DFT results

When trigonal ZnCuLaAs2 in P3m1, No. 156 is calculated with r²SCAN+rVV10, the computed energy band gap is 0.24 eV. When monoclinic LaSBr in P21/c, No. 14 is calculated with HSE06, the computed energy band gap is 3.68 eV. We ran rev-vdW-DF2 on trigonal LuAsOI in P-3m1, No. 164 and found that its computed energy band gap is 0.74 eV. We ran r2SCAN on tetragonal NiYP in I41md, No. 109 and found that its computed energy band gap is 0.00 eV. We ran HSE06 on monoclinic MoO5Se in P21/m, No. 11 and found that its computed energy band gap is 2.90 eV. Experimentally, BiAgCs2Cl6 (Fm-3m) has an optical gap of 2.61 eV (UV-vis absorption). When BiAgCs2Cl6 double perovskite is calculated with DD-RSH-CAM with spin-orbit coupling, the computed energy band gap is 3.55 eV. When trigonal Rb6OTe2 in P-31m, No. 162 is calculated with HSE06, the computed energy band gap is 1.85 eV. We ran HSE06 on monoclinic Be4IBrF6 in C2, No. 5 and found that its computed energy band gap is 5.89 eV. When tetragonal GaNaGeO4 in I-4, No. 82 is calculated with r2SCAN, the computed energy band gap is 4.06 eV. When orthorhombic PbNO3F in Amm2, No. 38 is calculated with HSE06, the computed energy band gap is 4.31 eV. We ran HSE06 on trigonal InSeBr in P3m1, No. 156 and found that its computed energy band gap is 2.30 eV. We ran HSE06 on tetragonal Ga2LiAsSe2 in I-4m2, No. 119 and found that its computed energy band gap is 1.76 eV.